First-principles data

| Crystal | Symmetry | Theory | Result | observed |
|---|---|---|---|---|
| orthorhombic Ge1 S1 Se1 | Pmm2 | HSE06 | calculated E_gap 0.90 eV | - |
| orthorhombic Al3 Nb1 Ti2 | Cmmm | r2SCAN | shear modulus of elasticity 76.4 GPa; tensile modulus 192 GPa; Poisson's coefficient ν 0.26; density 4.60 g/cm³; hydrostatic bulk modulus 132 GPa; universal anisotropy index A^U 1.9 | - |
| YScIn2 | Pmmm | r2SCAN | mean Bader effective charge Q_B of Y 1.30 e; mean Bader effective charge Q_B of Sc 1.31 e; mean Bader effective charge Q_B of In -1.31 e | - |
| β-Ag8SnSe6 | - | r2SCAN | effective mass of electrons along the crystallographic b axis 0.085 m₀; conduction-band effective mass along c 0.097 m₀; m_e*[100] 0.11 m₀ | electron mass 0.2 m_e (300 K, density-of-states mass from Seebeck and Hall data) |
| monoclinic Pt2 Sc1 Si3 | C2/m | r2SCAN | interband contribution to ε_2 at 0.5 eV 34; interband contribution to ε_2 at 0.75 eV 25; interband contribution to ε_2 at 1 eV 18; interband contribution to ε_2 at 1.25 eV 22; interband contribution to ε_2 at 1.5 eV 26; interband contribution to ε_2 at 2 eV 19 | - |
| HoGa2 | P6/mmm | r2SCAN | interband contribution to ε_2 at 0.5 eV 9.8; interband contribution to ε_2 at 0.75 eV 8.5; interband contribution to ε_2 at 1 eV 6.9; interband contribution to ε_2 at 1.25 eV 9.7; interband contribution to ε_2 at 1.5 eV 15; interband contribution to ε_2 at 2 eV 15 | - |
| MnFe2Sb2(PO4)6 | R-3 | r2SCAN+U | ΔE_hull 0.0 meV/atom; density 3.69 g/cm³; spin-orbit-corrected formation energy per atom -2.206 eV/atom | - |
| triclinic Cs1 S3 Si1 Tl1 | P-1 | HSE06 | calculated E_gap 3.29 eV | - |